DFT results

With r2SCAN, we obtain for ScCu3Ga2 in P63/mmc a V/N of 14.4 Å^3/atom.

With r2SCAN, we obtain for tin sesquioxide (Sn2O3) in P2_1/c, no. 14 a V/N of 15.4 Å^3/atom.

With r2SCAN, we obtain for Ag2CdSiTe4 in I-42m, no. 121 a V/N of 31.6 Å^3/atom.

Calculations on BaLu2O4 in Pnma, no. 62 with r2SCAN0 yield a V/N of 14.7 Å^3/atom.

With r2SCAN, we obtain for Sc3SiS2 in Immm, no. 71 a V/N of 18.7 Å^3/atom.

With r2SCAN+rVV10, we obtain for DySbTe3 in R3m, no. 160 a V/N of 33.2 Å^3/atom.

With r2SCAN, we obtain for ScPdZn in Pnma, no. 62 a V/N of 17.0 Å^3/atom.

Calculations on TaRhGa in Pnma with r2SCAN yield a V/N of 15.4 Å^3/atom.

Calculations on AgZn2AlO4 in I-42m, no. 121 with HSE06 yield a V/N of 12.2 Å^3/atom.

With r2SCAN, we obtain for Fe5Ga2Si in I4/mmm, no. 139 a V/N of 12.2 Å^3/atom.

Calculations on MgZnTe2 in P-4m2, no. 115 with HSE06 yield a V/N of 31.4 Å^3/atom.

With r2SCAN, we obtain for barium digermanate (BaGe2O5) in C2/c, no. 15 a V/N of 16.7 Å^3/atom.

Calculations on Au2TeS in Cm, no. 8 with r2SCAN yield a V/N of 25.9 Å^3/atom.

Experiment gives GaTe (C2/m) a volume of 29.94 Å³/atom (diffraction). Calculations on gallium telluride (GaTe) in R3m, no. 160 with r2SCAN+D4 yield a V/N of 30.6 Å^3/atom.

Calculations on LaY3Se6 in P2_1/m, no. 11 with r2SCAN+rVV10 yield a V/N of 26.9 Å^3/atom.

Calculations on Zr5BN4 in I4/m, no. 87 with r2SCAN yield a V/N of 12.5 Å^3/atom.

Calculations on Hf3Co8Zn in R3m, no. 160 with r2SCAN yield a V/N of 13.2 Å^3/atom.

Calculations on NdGaSb2 in I-42d, no. 122 with r2SCAN+rVV10 yield a V/N of 26.4 Å^3/atom.

Calculations on LaYAu2 in Amm2, no. 38 with r2SCAN yield a V/N of 25.8 Å^3/atom.

With r2SCAN, we obtain for Cu2BeGeS4 in I-4, no. 82 a V/N of 17.1 Å^3/atom.

Calculations on HfZr3N4 in R-3m with PBEsol yield a V/N of 11.7 Å^3/atom.

Calculations on Ho4CdS7 in Cm with r2SCAN yield a V/N of 22.2 Å^3/atom.

With r2SCAN, we obtain for LaNi5H7 in P6_3mc, no. 186 a V/N of 8.2 Å^3/atom.

Calculations on CuGePS in R3m, no. 160 with HSE06 yield a V/N of 18.9 Å^3/atom.